Simulation summary

Q: What does MS2 give for CdZnGa4O8 (F-43m) (remark: doubtful)?
A: The hole effective mass mh* harmonically averaged over directions is 2.148 mₑ.

Task: estimate the rigid-ion Morse (force field) result for BST50 (BaSrTi2O6) (P4/mmm) (+1% uniaxial strain along [001]).
Answer: strain energy 0.546 meV/atom and uniaxial stress (tension positive) 1.412 GPa

Q: What does DFT-PBEsol give for InGa3P4 (Cm) (+2.4% biaxial strain in the (100) plane)?
A: The V/N is 22 A^3/atom.

Task: estimate the DFT-PBEsol result for Hf2TiVO8 (Cm).
Answer: largest single-site spin moment (m_max) 0.717 μB

Q: What does GFN1-xTB (tight binding) give for CSi5 (P3m1)?
A: The elastic stiffness constant C44 is 45.30 GPa.

Task: estimate the DFT (LDA) result for ferric phosphate (FePO4) (Cmcm) (no spin).
Answer: V/N 9 A^3/atom
Measurements on FePO4 (P3121) find a volume of 13.94 Å³/atom (diffraction).

Q: What does DFT-r2SCAN give for sodium bismuth sulfide (NaBiS2) (R-3m)?
A: The heat of formation is -0.9 eV atom⁻¹.

Q: What does MACE-MPA-0 (machine-learned potential) give for RbKSe3 (Cmc21)?
A: The Voigt–Reuss–Hill shear modulus is 6.48 GPa, the VRH-averaged elastic modulus E is 16.77 GPa, the Poisson's ratio νH in the Hill approximation is 0.295, the longitudinal sound speed in the polycrystalline material is 2.540 km s⁻¹, the transverse sound velocity vt of the polycrystalline aggregate is 1.369 km s⁻¹ and the θD from elastic constants is 139.4 K.

Task: estimate the DFT-PBE result for a sheet of WMoS4.
Answer: mean distance to the closest neighbouring atom 2.414 Å, thickness between the outermost atoms 3.135 Å, lattice constant a 3.185 Å, lattice constant b 5.517 Å and average nearest-neighbor distance at the 3-coordinate S site 2.416 Å

Q: What does PBE+U give for a 2D sheet of CdNiCl4?
A: The largest single-site spin moment (m_max) is 1.685 μB.

Task: estimate the PBE+U result for La2LuCr3O9 (P63cm).
Answer: heat of formation -3.0 eV atom⁻¹

Task: estimate the DFT (LDA) result for PTO (PbTiO3) (P4mm).
Answer: V/N 12 A^3/atom
In the lab, PbTiO3 (P4mm) shows a volume of 12.63 Å³/atom (diffraction).

Task: estimate the PET-MAD-S 1.6 (machine-learned potential) result for beta-tin (+2% biaxial strain in the (001) plane, other dimensions held) (remark: without LO-TO splitting).
Answer: highest optical phonon frequency at Γ 100 cm⁻¹
Measurements on unstrained Sn (beta-Sn, body-centred tetragonal, I41/amd) find a highest zone-centre phonon of 125.1 cm⁻¹ (300 K, Raman scattering).

Q: What does DFT-r2SCAN give for a 2D sheet of Pt2SSe3 (remark: doubtful)?
A: The E_vac − E_CBM is 4.3 eV.

Q: What does DFT-PBEsol give for CuAgCl2 (P4/mmm) (on the lattice of NaAgCl2) (remark: doubtful)?
A: The electronic density of states near the Fermi level (within about 0.2 eV) is 0.059 states/eV per atom.

Q: What does WC give for ErCuSn (F-43m)?
A: The electronic density of states near the Fermi level (within about 0.2 eV) is 6.020 states/eV per atom, the avg. Fermi velocity vF is 0.358 10⁵ m/s, the spin polarization P close to the Fermi level is -94.76 % and the largest single-site spin moment (m_max) is 2.555 μB.

Q: What does DFT-PBEsol give for Ca2TiMnO6 (Fm-3m) (remark: not the ground state)?
A: The calculated E_gap is 0.7 eV.

Q: What does DFT-PBE give for NaY2ScS4 (C2/m) (-1.5% uniaxial strain along [010])?
A: The maximum first-shell bond length around sodium is 2.777 Å and the ⟨ε⊥⟩ is 0.418 %.

Task: estimate the PET-MAD-S 1.6 (machine-learned potential) result for Ga2AlAs2Sb (I-4m2) (-0.5% biaxial strain in the (001) plane).
Answer: V/N 25 A^3/atom

Task: estimate the PET-MAD-S 1.6 (machine-learned potential) result for Ba2Hf2N3F3 (P-4m2).
Answer: heat of formation -2.6 eV atom⁻¹

Q: What does DFT (LDA) give for TiSiC2 (P63mc)?
A: The heat of formation is -0.1 eV atom⁻¹.

Q: What does PBE+D3(BJ) give for In3PSb2 (I-4m2) (+1.5% biaxial strain in the (001) plane)?
A: The V/N is 32 A^3/atom.

Task: estimate the PW91 result for a 2D sheet of HfZrTe2Se2 (+0.8% biaxial strain in its plane).
Answer: E_vac − EF 4.9 eV

Q: What does AM05 give for RuNiSi2 (P4/mmm) (remark: doubtful)?
A: The avg. Fermi velocity vF is 4.811 10⁵ m/s.

Task: estimate the PET-OMat-S (machine-learned potential) result for Sb2GaP2As (Cm).
Answer: V/N 29 A^3/atom

Q: What does DFT-PBEsol give for CrMnB4 (Pmmm) (on the lattice of NbMnB4)?
A: The electronic density of states near the Fermi level (within about 0.4 eV) is 0.526 states/eV per atom, the spin polarization P close to the Fermi level is 14.96 % and the largest single-site spin moment (m_max) is 2.243 μB.

Q: What does DFT-PBEsol give for Co2Ni2Pd (R-3m)?
A: The ρ is 9.927 g/cm^3, the mean distance to the closest neighbouring atom is 2.450 Å, the lattice constant a is 2.541 Å, the c-axis length is 30.67 Å and the average nearest-neighbor distance at the 12-coordinate Pd site is 2.584 Å.

Task: estimate the DFT-r2SCAN result for tetragonal platinum(II) sulfide.
Answer: V/N 19 A^3/atom
When it is measured, the volume is 18.36 Å³/atom (diffraction).

Q: What does DFT-PBEsol give for tungsten dinitride (WN2) (Fd-3m) (+4.5% uniaxial strain along [001]) (remark: doubtful)?
A: The hole effective mass mh* harmonically averaged over directions is 0.197 mₑ.

Task: estimate the SevenNet-l3i5+D3(BJ) (machine-learned potential) result for BaSrOS (R3m) (remark: without LO-TO splitting).
Answer: highest optical phonon frequency at Γ 316 cm⁻¹

Task: estimate the DFT-PBEsol result for a sheet of ScSbSeTe2 (-1.2% biaxial strain in its plane).
Answer: mean distance to the closest neighbouring atom 2.856 Å, thickness between the outermost atoms 6.910 Å, minimum distance from Se to its nearest neighbors 2.833 Å and maximum first-shell bond length around selenium 3.007 Å

Q: What does DFT-PBE give for PbGe3Si2N8 (Pm) (-3.6% uniaxial strain along [010], other dimensions held)?
A: The calculated minimum direct band gap is 1.086 eV.